Computed values

* CdZn(OH)4 in Pc: r2SCAN+D4 total magnetic moment per atom 0.0 μB/atom
* F4MnPd in Pnc2, #30: r2SCAN+U atomic volume 13 A^3/atom
* Ba7I6O4 in C2/m, #12: r2SCAN+rVV10 atomic volume 34 A^3/atom
* Sn in P4_32_12, #96: DFT (PBE) total magnetic moment per atom 0.0 μB/atom
* Ag3Sb in Pmma, #51: r2SCAN meta-GGA total magnetic moment per atom 0.0 μB/atom
* C15 NpRu2: DFT (PBE) atomic volume 17 A^3/atom; vs measured: volume 17.20 Å³/atom (diffraction)
* BaTe in F-43m, #216: r2SCAN+rVV10 ρ 3.74 g/cm^3, cohesive energy per atom 4.09 eV atom⁻¹; vs measured: BaTe (Fm-3m): density 5.13 g/cm³ (298 K), cohesive energy 707 kJ/mol (heats of formation)
* Mn3Se4 in Cmmm: r2SCAN meta-GGA atomic volume 21 A^3/atom
* CrF6MgRb2 in I4/mmm, #139: HSE06 hybrid DFT spin-alignment-induced bandgap narrowing in HSE06 0.14 eV, HSE06 band gap in the ferromagnetic state 4.44 eV
* CuPt2Zn in I4/mmm, #139: r2SCAN meta-GGA incompressibility 205 GPa
* MgCdO2 in R-3m: r2SCANh atomic volume 11 A^3/atom
* Mn3O8 in R-3m, #166: r2SCAN+U ΔEf -1.1 eV atom⁻¹
* F4Xe in P2_1/c, #14: r2SCAN+D4 total magnetic moment per atom 0.0 μB/atom
* Ni3O6Os in R3, #146: r2SCAN meta-GGA ρ 7.76 g/cm^3, E_hull (compound itself excluded from the hull) 30 meV/atom, cohesive energy per atom 5.05 eV atom⁻¹, density of states at the Fermi energy 0.35 per eV per atom
* CuMn2O4 in P2/m, #10: r2SCAN+rVV10 ΔEf -1.7 eV atom⁻¹
* Cs3F5Sr in Amm2, #38: HSE06 hybrid DFT computed Eg^dir 7.13 eV
* MnO6Pd2 in P2/m, #10: the learned potential PET-OMATPES, at its own relaxed structure and not DFT's equilibrium volume predicted by a machine-learned interatomic potential 10.87 A^3/atom, MLIP formation energy (MLIP-relaxed structures) -0.914 eV atom⁻¹, ΔE_MLIP vs. competing phases (all phases MLIP-relaxed) 29 meV/atom
* HTi in P6_3/mmc, #194: r2SCAN meta-GGA ρ 4.38 g/cm^3, E_hull (compound itself excluded from the hull) 109 meV/atom, cohesive energy per atom 3.82 eV atom⁻¹, density of states at the Fermi energy 0.84 per eV per atom
* Rb2CuF6 in I4/mmm: DFT (PBE) atomic volume 18 A^3/atom
* Dy2VO5 in P21/c: r2SCAN+U ρ 7.05 g/cm^3, E_hull (compound itself excluded from the hull) 40 meV/atom
* SrPbLu2O6 in R3: r2SCAN meta-GGA atomic volume 14 A^3/atom
* CaPdSr in F-43m, #216: r2SCAN meta-GGA total magnetic moment per atom 0.0 μB/atom
* LaLu3O6 in P2_1/m, #11: r2SCAN meta-GGA ρ 9.07 g/cm^3, cohesive energy per atom 7.15 eV atom⁻¹
* ScCoC2H in Amm2: DFT (PBE) total magnetic moment per atom 0.0 μB/atom
* Ag3S4V in P-43m, #215: r2SCAN+rVV10 ΔEf -0.4 eV atom⁻¹
* Heusler AlAu2Sc: r2SCAN meta-GGA ρ 11.01 g/cm^3, E_hull (compound itself excluded from the hull) 30 meV/atom, cohesive energy per atom 4.35 eV atom⁻¹, density of states at the Fermi energy 0.44 per eV per atom
* Ca2AsBr in R-3m: r2SCAN+rVV10 atomic volume 28 A^3/atom
* Fe2NiBe3 in R-3m: r2SCAN meta-GGA computed E_gap 0.0 eV
* CdCsSe3Y in Cmcm, #63: HSEsol ΔEf -1.6 eV atom⁻¹
* Ni2SnTh2 in Cmmm, #65: r2SCAN meta-GGA ρ 10.59 g/cm^3, E_hull (compound itself excluded from the hull) 8 meV/atom, cohesive energy per atom 5.48 eV atom⁻¹, density of states at the Fermi energy 0.70 per eV per atom
* ThIrGa in P-62m: r2SCAN meta-GGA incompressibility 141 GPa
* Cu3PS4 in I-42m: r2SCAN+rVV10 ΔEf -0.4 eV atom⁻¹